crystal	space group	system	functional	remark	result	experiment
stishovite (silica)	P4<sub>2</sub>/mnm, tetragonal	(110) slab, 12.0 Å thin film	HSE06@PBE	-	electron affinity (EA) 3.48 eV	SiO2 (amorphous): electron affinity = 0.9 eV (298 K)
GeSi7C4	P3m1	neutral Ge-on-Si antisite (site 3 of 7), 36-atom cell	rev-vdW-DF2	-	mean outward NN displacement Δr around the defect 0.079 Å; max. displacement of host atoms 0.082 Å	-
Al<sub>2</sub>TiRu<sub>3</sub>	P-3m1, trigonal	-	PBEsol	-	intraband plasma energy for polarisation parallel to the c axis 4.163 eV; ⟨ρλ⟩ (orientational average) 10.91 10⁻¹⁶ Ω m²; basal-plane resistivity scaling figure of merit (ρ<sub>0λ</sub>) 10.66 10⁻¹⁶ Ω m²; ρλ along the c-axis 11.46 10⁻¹⁶ Ω m²; energy relative to the composition-weighted average of RuAl and RuTi in their Pm-3m forms -46.82 meV per atom; isotropic Poisson ratio (VRH) 0.287	-
bismuth selenide (Bi<sub>2</sub>Se<sub>3</sub>)	Pnma, orthorhombic	-	HSE06@PBE	-	theoretical E<sub>g</sub> 1.41 eV	Bi2Se3 (tetradymite type, R-3m): band gap = 0.28 eV
hcp manganese	-	(0001) slab, 8.0 Å thin film	MEAM (force field)	-	surface energy per unit area 1.35 J/m2	-
ScSbSe<sub>2</sub>Te	R3m, rhombohedral	-	r2SCAN	doubtful	average electron effective mass 0.54 m₀	-
body-centered cubic tantalum	-	(111) slab, 4.8 Å thin film	PBE	-	surface energy per unit area 2.74 J/m2	Ta (Im-3m): mean surface energy = 2.5 J/m² (solid at melting point)
MoTiN	I4<sub>1</sub>md, tetragonal	(110) slab, 7.4 Å thin film	PBEsol	-	theoretical E<sub>g</sub> 0.00 eV	-
Mo<sub>5</sub>Ta	Cmmm, orthorhombic	(010) slab, 20.2 Å thin film	PW91	doubtful	density of electronic states g(E) within roughly 0.2 eV on either side of the Fermi level 0.692 states/eV per atom	-
beta-silicon carbide	-	(110) slab, slab thickness 7.7 Å, H-passivated	r2SCAN	-	ionization energy 5.32 eV	-
GaInO<sub>3</sub>	R-3, rhombohedral	Cl substitutional on O, 1/24 substitution	r2SCAN+D4	-	theoretical largest energy gap near the Fermi level 1.785 eV; theoretical energy of the lowest unoccupied state relative to the highest occupied state 0.000 eV	undoped GaInO3 (β-Ga2O3 type, C2/m): band gap = 3.3 eV (approximate)
Si4GeC3	P-43m	-	PBE	doubtful: it includes the strain energy of another functional's geometry	heat of formation 0.21 eV per atom	-
InGa2AlSb4	P3m1	(11-20) surface, 11.0 Å film	PBEsol	-	theoretical direct band gap 0.987 eV	-
Cd2ZnS2Se	Cm	-	LDA	-	average volume per atom 22.8 Å3/atom	-
CoPdFeNi	P31m, trigonal	-	r2SCAN	-	total magnetic moment per atom 1.50 μB/atom	CoPdFeNi (alloy, Fm-3m): saturation moment per atom = 1.453 μB (50 K, isothermal magnetization)
Al<sub>4</sub>CuPt<sub>3</sub>	R3, rhombohedral	Cd substitutional on Al (next to 2 Cu and 5 Pt), with 25% cadmium	PBE	doubtful: the average over energy may be far from the value at the Fermi level itself, and can even change the other way	density of electronic states g(E) within roughly 0.4 eV on either side of the Fermi level 0.239 states/eV per atom	-
AgLi<sub>3</sub>	Fm-3m, cubic	(110) slab, 11.3 Å thin film	AM05	-	theoretical E<sub>g</sub> 0.00 eV	-
ζ′-SnAu<sub>5</sub>	-	Sb substitutional on Sn, 1/4 substitution	PET-OMAD-S (machine-learned potential)	-	substitutional energy 0.50 eV	-
TiZrSi<sub>2</sub>	Pmn2<sub>1</sub>, orthorhombic	(100) slab, 7.5 Å thin film	PBEsol	doubtful: it includes the strain energy of another functional's geometry	surface energy per unit area 2.06 J/m2	-
Ge<sub>4</sub>Sn	Imm2, orthorhombic	-	PET-MAD-S 1.6 (machine-learned potential)	-	heat of formation 0.03 eV per atom	-
nickeline (nickel arsenide)	-	(11-20) slab, 3.6 Å thin film	revPBE	-	WF 4.56 eV	-
tetragonal WO3	P4/ncc	(100) surface, 8.0 Å film	PET-OMAD-S (machine-learned potential)	-	surface energy per unit area 0.91 J/m2	-
TiSi	Cmmm	(100) surface, 10.8 Å film	PET-OMAD-S (machine-learned potential)	-	surface energy per unit area 1.67 J/m2	-
Ag<sub>2</sub>ReCl<sub>6</sub>	R-3, rhombohedral	isolated sheet, 1 layer thick	r2SCAN+rVV10	-	total magnetic moment per atom 0.33 μB/atom	-
Sb<sub>6</sub>SSe<sub>4</sub>Te<sub>4</sub>	-	isolated sheet	HSE06	doubtful	electron affinity (EA) 4.42 eV	-
Hf3S5Se	P3m1	neutral S vacancy (site 2 of 5), 36-atom cell, from the pure elements	r2SCAN+D3(BJ)	-	defect formation energy 4.70 eV	-
Sn<sub>4</sub>SSe<sub>7</sub>	C2, monoclinic	-	r2SCAN	-	theoretical E<sub>g</sub> 1.75 eV	-
Cd3HgZnSe5	Cm	-	r2SCAN	-	average electron effective mass 0.07 m₀	-
Pt<sub>3</sub>Se<sub>4</sub>Te<sub>2</sub>	C2/m, monoclinic	(010) slab, 7.7 Å thin film	PET-OMAD-S (machine-learned potential)	-	surface energy per unit area 0.98 J/m2	-
ScLiS<sub>2</sub>	P3m1, trigonal	neutral S-site vacancy (site 1 of 6), 36-atom supercell	PBE+D3(BJ)	-	mean outward NN displacement Δr around the defect 0.579 Å; max. displacement of host atoms 0.867 Å	-
anatase-type tin dioxide	I4<sub>1</sub>/amd, tetragonal	(001) slab, 15.6 Å thin film	HSE06	doubtful: the step to a band edge, which was taken from another method's bands, may not hold here	electron affinity (EA) 6.27 eV	SnO2 (P42/mnm): electron affinity = 4.9 eV
SnAl<sub>2</sub>Ga<sub>2</sub>O<sub>8</sub>	C2/m, monoclinic	neutral O-site vacancy (site 3 of 4), 39-atom host supercell, chemical potentials taken from the elemental phases	PBEsol	-	defect formation energy 5.76 eV	-